Calculated properties

Compound	Symmetry	Method	Result	lab value
AgBO2	Cc	r2SCAN	stiffness coefficient c11 14.7 GPa; stiffness coefficient c12 17.2 GPa; stiffness coefficient c13 23.8 GPa; stiffness coefficient c22 55.6 GPa; stiffness coefficient c23 24.4 GPa; stiffness coefficient c33 151 GPa	-
VPt6In	P4/mmm	r2SCAN	stiffness coefficient c11 326 GPa; stiffness coefficient c12 193 GPa; stiffness coefficient c13 188 GPa; stiffness coefficient c33 315 GPa; stiffness coefficient c44 94.4 GPa; stiffness coefficient c66 111 GPa	-
Sr5AgIn4	P4/mmm	r2SCAN	stiffness coefficient c11 45.7 GPa; stiffness coefficient c12 22.1 GPa; stiffness coefficient c13 24.3 GPa; stiffness coefficient c33 44.3 GPa; stiffness coefficient c44 24.5 GPa; stiffness coefficient c66 29.0 GPa	-
CdSnAsP	I212121	r2SCAN+rVV10	stiffness coefficient c11 84.1 GPa; stiffness coefficient c12 50.1 GPa; stiffness coefficient c13 50.4 GPa; stiffness coefficient c22 88.7 GPa; stiffness coefficient c23 51.1 GPa; stiffness coefficient c33 84.9 GPa	-
CoNi2	C2/m	r2SCAN	stiffness coefficient c11 421 GPa; stiffness coefficient c12 97.9 GPa; stiffness coefficient c13 141 GPa; stiffness coefficient c22 419 GPa; stiffness coefficient c23 170 GPa; stiffness coefficient c33 348 GPa	-
Y4O(NO3)(OH)9	P2_1	r2SCAN	stiffness coefficient c46 2.1 GPa	-
La8Ir5Ag	I-4	r2SCAN	stiffness coefficient c11 102 GPa; stiffness coefficient c12 42.4 GPa; stiffness coefficient c13 47.3 GPa; stiffness coefficient c33 106 GPa; stiffness coefficient c44 14.6 GPa; stiffness coefficient c66 6.5 GPa	-
Y3Rh2Ga	P4/mmm	r2SCAN	stiffness coefficient c11 138 GPa; stiffness coefficient c12 89.9 GPa; stiffness coefficient c13 72.9 GPa; stiffness coefficient c33 124 GPa; stiffness coefficient c44 36.8 GPa; stiffness coefficient c66 44.9 GPa	-
C12H18N8O6	P-1	r2SCAN+rVV10	stiffness coefficient c44 5.1 GPa; stiffness coefficient c55 6.6 GPa; stiffness coefficient c66 11.7 GPa; stiffness coefficient c14 -0.2 GPa; stiffness coefficient c15 3.8 GPa; stiffness coefficient c16 -7.2 GPa	-
PdAu4Zn5	P4/mmm	r2SCAN	stiffness coefficient c11 145 GPa; stiffness coefficient c12 137 GPa; stiffness coefficient c13 138 GPa; stiffness coefficient c33 144 GPa; stiffness coefficient c44 54.8 GPa; stiffness coefficient c66 59.8 GPa	-
CaMnAl4SiO3(PO4)3(OH)5	C2/m	r2SCAN+U	stiffness coefficient c44 69.5 GPa; stiffness coefficient c55 76.9 GPa; stiffness coefficient c66 68.3 GPa; stiffness coefficient c15 19.9 GPa; stiffness coefficient c25 14.6 GPa; stiffness coefficient c35 2.2 GPa	-
Mn3O5	P-1	r2SCAN+U	stiffness coefficient c11 299 GPa; stiffness coefficient c12 133 GPa; stiffness coefficient c13 110 GPa; stiffness coefficient c22 261 GPa; stiffness coefficient c23 121 GPa; stiffness coefficient c33 223 GPa	-
Rb2MoO2S2	C2/c	r2SCAN+rVV10	stiffness coefficient c11 30.0 GPa; stiffness coefficient c12 16.2 GPa; stiffness coefficient c13 8.0 GPa; stiffness coefficient c22 45.6 GPa; stiffness coefficient c23 16.0 GPa; stiffness coefficient c33 42.4 GPa	-
rock-salt EuTe	Fm-3m	r2SCAN+rVV10	stiffness coefficient c11 103 GPa; stiffness coefficient c12 4.9 GPa; stiffness coefficient c44 17.1 GPa	C11 93.6 GPa (single crystal, 77.6 K, ultrasonic velocities), C12 6.7 GPa (77.6 K), C44 16.3 GPa (single crystal, 77.6 K, ultrasonic velocities)
Ge2MoF8	P-1	r2SCAN+U+rVV10	stiffness coefficient c45 -3.0 GPa; stiffness coefficient c46 5.8 GPa; stiffness coefficient c56 0.0 GPa	-
Cu3Mo2O8(OH)2	P-1	r2SCAN	stiffness coefficient c44 23.7 GPa; stiffness coefficient c55 36.6 GPa; stiffness coefficient c66 23.1 GPa; stiffness coefficient c14 -4.9 GPa; stiffness coefficient c15 -12.4 GPa; stiffness coefficient c16 2.9 GPa	-